{"compound": "rhombohedral germanium(II) telluride", "method": "r²SCAN with spin–orbit coupling", "remark": "The undoped crystal's own electrons and holes change the coefficient by 10 μV/K or more up to 10¹⁸ per cm³ at 600 K and up to 10¹⁹ at 900 K, and the second set's often at heavier doping and lower temperature too. Those values hang on the gap, and on giving electrons and holes the same relaxation time. r2SCAN usually makes a gap too narrow. HSE06 gives these bands a gap of 0.61 eV", "thermoelectric power of the undoped crystal parallel to the a axis at 300 K [μV K⁻¹]": 249, "thermoelectric power of the undoped crystal parallel to the a axis at 600 K [μV K⁻¹]": 117, "thermoelectric power of the undoped crystal parallel to the a axis at 900 K [μV K⁻¹]": 44, "thermoelectric power of the undoped crystal parallel to the c axis at 300 K [μV K⁻¹]": -398, "thermoelectric power of the undoped crystal parallel to the c axis at 600 K [μV K⁻¹]": -192, "thermoelectric power of the undoped crystal parallel to the c axis at 900 K [μV K⁻¹]": -132}
{"compound": "Ca3Ir4Ge4 (calcium iridium germanide)", "space_group": "#217", "method": "r²SCAN", "maximum phonon wavenumber [cm⁻¹]": 314, "centroid of the phonon DOS [cm⁻¹]": 155, "Debye temperature from the mean phonon frequency [K]": 298, "maximum phonon gap width Δω_max [cm⁻¹]": 66, "zero-point vibrational energy [meV atom⁻¹]": 28.9, "specific heat capacity at constant volume c_V (T = 298 K) [J/(g K)]": 0.220, "experiment": "Debye temperature 235 K (polycrystal, calorimetric, relaxation calorimetry)"}
{"compound": "GST-124 (GeSb2Te4)", "space_group": "#55", "method": "HSE06 with spin–orbit coupling", "thermoelectric power of the undoped crystal at 300 K with density-of-states scattering [μV K⁻¹]": -506, "thermoelectric power of the undoped crystal at 600 K with density-of-states scattering [μV K⁻¹]": -246, "thermoelectric power of the undoped crystal at 900 K with density-of-states scattering [μV K⁻¹]": -159}
{"compound": "BaPt2O6 (barium platinum oxide)", "space_group": "#162", "method": "r²SCAN", "atomic volume [Å³ per atom]": 15}